DFT results

Ga4SSe5 (#12) was studied in DFT (PBEsol), where its ΔEf equals -0.39 eV per atom.

Within r2SCAN meta-GGA, SbAlPAs (#109) is found to have a ΔEf of -0.03 eV per atom.

SbS (#194) was studied in DFT (PBEsol), where its DOS within ~0.2 eV of EF equals 0.412 states/eV per atom and its average band velocity magnitude at EF equals 9.273 10⁵ m/s.

Ti2Ta5 (#166) was studied in r2SCAN meta-GGA, where its DOS within ~0.2 eV of EF equals 1.587 states/eV per atom.

Hf4C2AsS (#187) (-1% strain applied along the [0001] axis) was studied in PET-OMat-S (machine-learned potential), where its average volume per atom equals 15.4 A^3/atom.

Within HSE06 hybrid DFT, RaNiCl6 (R-3m) is found to have a calculated band-gap energy of 1.36 eV.

Within optB88-vdW, Li4Sc3InTe8 (#12) is found to have an average volume per atom of 26.4 A^3/atom.

Within r2SCAN meta-GGA, CaMgPH (#166) is found to have an average volume per atom of 18.5 A^3/atom.

Within MACE-MPA-0 (machine-learned potential), Hg3Zn5S6Se2 (P3m1) (-1.6% biaxial strain in the (0001) plane) is found to have an average volume per atom of 22.9 A^3/atom.

lanthanum oxyorthosilicate (#15) (biaxial ε∥ = -3%, (001) plane) was studied in DFT (PBEsol), where its conduction-band effective mass equals 0.73 m_0.

Within MEAM (force field), NiCu6 (C2/m) (-1.5% uniaxial strain along [010]) is found to have an average volume per atom of 11.6 A^3/atom.

UAl2 (Fd-3m) was studied in BEEF-vdW (remark: doubtful), where its wavenumber of the lowest-lying optical phonon at the Brillouin zone centre (negative if imaginary) equals 52.19 cm^-1.

LiAgPb2Te2F2 (#115) was studied in r2SCAN meta-GGA, where its average volume per atom equals 22.4 A^3/atom.

Within r2SCAN meta-GGA, Y3GaSe2 (Immm) is found to have a lattice parameter a of 4.014 Å, a lattice parameter b of 5.819 Å, a c of 12.66 Å, a theoretical density of 5.552 g/cc and a mean NN distance of 2.897 Å.

Within HSE06 hybrid DFT, Sn5SSe3Te (#107) (+1% strain applied along the [001] axis) is found to have a calculated Eg^dir of 0.267 eV, a strain energy Es of 0.625 meV/atom and a uniaxial stress (tension positive) of 0.712 GPa.

Within DFT (PBEsol), Mn3Zn11 (Immm) (-3% biaxial strain in the (001) plane) is found to have a net spin moment of 0.55 μB/atom.

PuIn3 (Pm-3m) was studied in PET-OMat-S (machine-learned potential), where its average volume per atom equals 25.4 A^3/atom.

Within TPSSh, CuMnO2 (#2) (+2% strain applied along the [100] axis) is found to have a net spin moment of 0.00 μB/atom.

B1 cadmium selenide (+1.5% uniaxial deformation along [001], cell otherwise fixed) was studied in DFT (PBEsol), where its DOS within ~0.2 eV of EF equals 0.309 states/eV per atom, its average band velocity magnitude at EF equals 4.187 10⁵ m/s, its strain energy Es equals 1.550 meV/atom and its uniaxial stress (tension positive) equals 1.674 GPa.

Within rVV10, C2H10N2OS3W (#14) is found to have an average volume per atom of 11.5 A^3/atom. Experimentally, C2H10N2OS3W (P21/c) has a volume of 11.75 Å³/atom (293 K, diffraction).

Within r2SCAN meta-GGA, KBa2O6I (#148) (+0.8% strain applied along the [11-20] axis) is found to have an average volume per atom of 16.3 A^3/atom.

Within DFT (PBEsol), Ti2Mo2Ru (#139) (+2.4% strain applied along the [100] axis) is found to have a DOS within ~0.2 eV of EF of 0.494 states/eV per atom, a strain energy Es of 8.926 meV/atom and a uniaxial stress (tension positive) of 8.349 GPa.

CoPt2Pd (#123) was studied in WC (remark: doubtful), where its magnetocrystalline anisotropy energy E_MCA (positive favors an easy axis) equals 0.963 meV/atom and its Ku equals 11.01 MJ/m³.

Within MS0, AlW3 (Immm) is found to have a DOS within ~0.2 eV of EF of 0.647 states/eV per atom and an average band velocity magnitude at EF of 4.182 10⁵ m/s.

Within PET-OMat-S (machine-learned potential), CaIr2Pb7 (#139) is found to have a VRH shear modulus G of 17.13 GPa, a VRH Young's modulus of 47.03 GPa, a stiffness matrix element C11 of 85.73 GPa, a stiffness matrix element C12 of 62.78 GPa, a stiffness matrix element C13 of 43.98 GPa and a stiffness matrix element C33 of 83.11 GPa.

Within r2SCAN meta-GGA, lead metaniobate (#51) (remark: doubtful: two programs disagree under PBEsol) is found to have a mean distance between the lead site and the 6 closest atoms of 2.761 Å.

Within PBEsol+D3, InGa7Se5S3 (#156) (P = 3 GPa) is found to have a calculated Eg^dir of 0.974 eV.

Hf2Zr2C2SeS (#187) (P-6m2 configuration, 37% heteroatomic pairs) was studied in DFT (PBEsol), where its average volume per atom equals 15.2 A^3/atom.

NaCl-type plutonium monoantimonide was studied in TM, where its average volume per atom equals 29.2 A^3/atom. In experiments on PuSb (Fm-3m), the volume is 30.15 Å³/atom (diffraction).

Within MEAM (force field), TiCo7 (Fm-3m) (-1.5% biaxial strain in the (001) plane) is found to have a strain energy Es of 1.869 meV/atom and an avg. in-plane stress (+ = tension) of -1.891 GPa.

Within PET-OMat-S (machine-learned potential), Ir3CuAl4 (#47) (remark: without LO-TO splitting) is found to have a highest phonon wavenumber at q = 0 (without LO–TO splitting) of 361 cm^-1.

Y3Co2Sn3 (C2/m) (-2.25% biaxial strain in the (001) plane) was studied in PBEsol+DMFT, where its calculated band-gap energy equals 0.00 eV.